WC run on SnSi2 (space group #156) (remark: doubtful: it includes the strain energy of another functional's geometry) finished: formation energy = 0.13 eV/atom
HSE06+D3 run on LaBr3 (space group #148) finished: theoretical smallest direct gap = 5.462 eV, hole mass (harmonic mean over directions) = 1.587 m_e, shear modulus (Hill average) = 2.57 GPa, Young's modulus (Hill average) = 6.93 GPa, elastic constant C11 = 17.11 GPa, elastic constant C12 = 13.01 GPa [experiment: LaBr3 (P63/m): band gap 5.9 eV]
GGA-PBEsol run on CoSe (space group #131) finished: density of states within about 0.2 eV of the Fermi level = 0.867 states/eV per atom, mean Fermi velocity = 2.798 10⁵ m/s
GGA-PBEsol run on Ga2B3N5 (space group Cm), -1.5% biaxial strain in the (010) plane (remark: doubtful) finished: hole mass (harmonic mean over directions) = 0.648 m_e